First-principles data

Compound  Space group  Method  Volume [Å3/atom]  expt.
SrPbPt2O6  P2_1/m  r²SCAN  14  -
HfO2  P-3m1  r2SCAN+rVV10  14  HfO2 (P21/c): volume = 11.53 Å³/atom (diffraction)
YAl3C3  R-3m  r²SCAN  13  -
SrSeO3  P2_1/m  r2SCAN+rVV10  15  volume = 15.29 Å³/atom (295 K, diffraction)
Y4Rh3Pt9  I4/mmm  r²SCAN  17  -
NiPb  P4/nmm  r²SCAN  21  -
La2ReC  P4/mbm  r²SCAN  27  -
Sc4HfN5  Immm  r²SCAN  11  -
SrMn3(P2O7)2  P2_1/c  r2SCAN+U  12  volume = 12.17 Å³/atom (293 K, diffraction)
HgRh2Se4  Fd-3m  r2SCAN+rVV10  22  -
Mg3ZnO4  P6_3mc  HSE06  12  -
NiPt2S6  P-31m  r2SCAN+rVV10  18  -